Simulation summary

1. Zr2RuAl3 [No. 194]: r2SCAN maximum local moment m_max 0.17 μB, μ_0M_s 0.06 T, unsigned degree of spin polarisation at E_F 46 %, energy by which FM order is favored over the best competing order 7 meV per magnetic atom
2. NaCrW2O8 [No. 13]: r²SCAN+U maximum local moment m_max 2.41 μB, μ_0M_s 0.00 T, energy by which FM order is favored over the best competing order -5 meV per magnetic atom
3. Gd3CdAlS7 [P63]: r2SCAN (remark: the magnetic order is undecided) maximum local moment m_max 6.98 μB, μ_0M_s 0.00 T, energy by which FM order is favored over the best competing order -1 meV per magnetic atom
4. Cu5Nb24S40 [No. 8]: r2SCAN (remark: the magnetic order is undecided) maximum local moment m_max 0.24 μB, μ_0M_s 0.00 T, unsigned degree of spin polarisation at E_F 5 %
5. Dy2CuGe4O12 [No. 2]: r2SCAN (remark: 4f moments left out; the magnetic order is undecided) maximum local moment m_max 0.71 μB, μ_0M_s 0.05 T, energy by which FM order is favored over the best competing order 0.0 meV per magnetic atom
6. Pb23Sn8NbTe32 [No. 8]: r²SCAN+rVV10 (remark: the magnetic order is undecided) maximum local moment m_max 2.08 μB, μ_0M_s 0.02 T, unsigned degree of spin polarisation at E_F 36 %, energy by which FM order is favored over the best competing order 2 meV per magnetic atom
7. Y7WSi8O28 [No. 1]: r2SCAN (remark: the magnetic order is undecided) maximum local moment m_max 1.50 μB, μ_0M_s 0.06 T, energy by which FM order is favored over the best competing order 0.0 meV per magnetic atom
8. MnNi3Ge2 [No. 11]: r2SCAN maximum local moment m_max 3.62 μB, μ_0M_s 0.00 T, unsigned degree of spin polarisation at E_F 0.00 %, energy by which FM order is favored over the best competing order -9 meV per magnetic atom
9. Mn4Ir7Ge6 [No. 229]: r2SCAN (remark: the magnetic order is undecided) maximum local moment m_max 4.19 μB, μ_0M_s 0.83 T, unsigned degree of spin polarisation at E_F 36 %, energy by which FM order is favored over the best competing order 4 meV per magnetic atom; vs experiment: ordered moment = 4.11 μB (for Mn, 10 K, neutron powder diffraction)
10. RaGd2O4 [Pnma]: r2SCAN maximum local moment m_max 6.86 μB, μ_0M_s 0.00 T, energy by which FM order is favored over the best competing order -3 meV per magnetic atom
11. Ca8CrNb7O24(O2)4 [No. 1]: r2SCAN (remark: the magnetic order is undecided) maximum local moment m_max 0.85 μB, μ_0M_s 0.02 T, energy by which FM order is favored over the best competing order 0.0 meV per magnetic atom
12. Pb15VS48 [No. 1]: r²SCAN+rVV10 maximum local moment m_max 1.62 μB, μ_0M_s 0.00 T, energy by which FM order is favored over the best competing order -15 meV per magnetic atom
13. AgCrF4 [No. 14]: r²SCAN+U (remark: the magnetic order is undecided) maximum local moment m_max 2.39 μB, μ_0M_s 0.45 T, energy by which FM order is favored over the best competing order 0.0 meV per magnetic atom
14. FeRh5Ga4 [No. 123]: r2SCAN maximum local moment m_max 3.40 μB, μ_0M_s 0.00 T, unsigned degree of spin polarisation at E_F 0.00 %, energy by which FM order is favored over the best competing order -6 meV per magnetic atom
15. MnSeO3 [No. 62]: r²SCAN+rVV10 maximum local moment m_max 4.19 μB, μ_0M_s 0.00 T, energy by which FM order is favored over the best competing order -29 meV per magnetic atom; vs experiment: ordered moment = 4.64 μB (perovskite, for Mn, 2.6 K, neutron powder diffraction)
16. NaUCl6 [No. 146]: r²SCAN+rVV10 (remark: the magnetic order is undecided) maximum local moment m_max 1.09 μB, μ_0M_s 0.05 T, energy by which FM order is favored over the best competing order 0.0 meV per magnetic atom
17. Rb3PbF6 [No. 14]: HSE06 (remark: the magnetic order is undecided) maximum local moment m_max 0.19 μB, μ_0M_s 0.00 T, energy by which FM order is favored over the best competing order 0.0 meV per magnetic atom
18. CrPSe4 [C2/m]: r²SCAN+rVV10 maximum local moment m_max 2.87 μB, μ_0M_s 0.00 T, energy by which FM order is favored over the best competing order -2 meV per magnetic atom
19. Fe12As5 [No. 155]: r2SCAN maximum local moment m_max 2.99 μB, μ_0M_s 1.51 T, unsigned degree of spin polarisation at E_F 39 %
20. Cu2NiTeO6 [No. 24]: r²SCAN+U maximum local moment m_max 1.68 μB, μ_0M_s 0.11 T, energy by which FM order is favored over the best competing order -10 meV per magnetic atom
21. CrSI [No. 59]: r2SCAN (remark: the magnetic order is undecided) maximum local moment m_max 2.81 μB, μ_0M_s 0.43 T, energy by which FM order is favored over the best competing order 0.0 meV per magnetic atom
22. La4Bi3 [I-43d]: r2SCAN maximum local moment m_max 0.30 μB, μ_0M_s 0.13 T, unsigned degree of spin polarisation at E_F 9 %, energy by which FM order is favored over the best competing order 15 meV per magnetic atom
23. SrNi2Cd [No. 51]: r2SCAN (remark: the magnetic order is undecided) maximum local moment m_max 0.20 μB, μ_0M_s 0.04 T, unsigned degree of spin polarisation at E_F 9 %, energy by which FM order is favored over the best competing order 0.0 meV per magnetic atom
24. GdClF2 [No. 63]: r2SCAN (remark: the magnetic order is undecided) maximum local moment m_max 6.89 μB, μ_0M_s 1.24 T, energy by which FM order is favored over the best competing order 0.0 meV per magnetic atom
25. MnSb3 [No. 204]: r2SCAN maximum local moment m_max 3.80 μB, μ_0M_s 0.00 T, unsigned degree of spin polarisation at E_F 0.00 %, energy by which FM order is favored over the best competing order -16 meV per magnetic atom
26. BaFe2(PO4)2 [No. 14]: r²SCAN+U maximum local moment m_max 3.43 μB, μ_0M_s 0.00 T, energy by which FM order is favored over the best competing order -3 meV per magnetic atom; vs experiment: BaFe2(PO4)2 (R-3): ordered moment = 5 μB (for Fe, powder neutron diffraction)
27. Y3Al [No. 221]: r2SCAN maximum local moment m_max 0.33 μB, μ_0M_s 0.15 T, unsigned degree of spin polarisation at E_F 35 %, energy by which FM order is favored over the best competing order 5 meV per magnetic atom
28. CoIn16Si15O48 [P312]: HSE06 (remark: the magnetic order is undecided) maximum local moment m_max 0.92 μB, μ_0M_s 0.01 T
29. LiNi3O4 [C2/m]: r²SCAN+U+rVV10 maximum local moment m_max 1.66 μB, μ_0M_s 0.17 T, energy by which FM order is favored over the best competing order -46 meV per magnetic atom
30. Lu2PtSi2 [No. 12]: r2SCAN maximum local moment m_max 0.12 μB, μ_0M_s 0.06 T, unsigned degree of spin polarisation at E_F 45 %
31. Cd4MnTe5 [No. 82]: r²SCAN+rVV10 maximum local moment m_max 4.37 μB, μ_0M_s 0.00 T, energy by which FM order is favored over the best competing order -5 meV per magnetic atom
32. Mn5SnCl12 [C2/m]: r²SCAN+U+rVV10 (remark: the magnetic order is undecided) maximum local moment m_max 4.52 μB, μ_0M_s 0.14 T, energy by which FM order is favored over the best competing order 0.0 meV per magnetic atom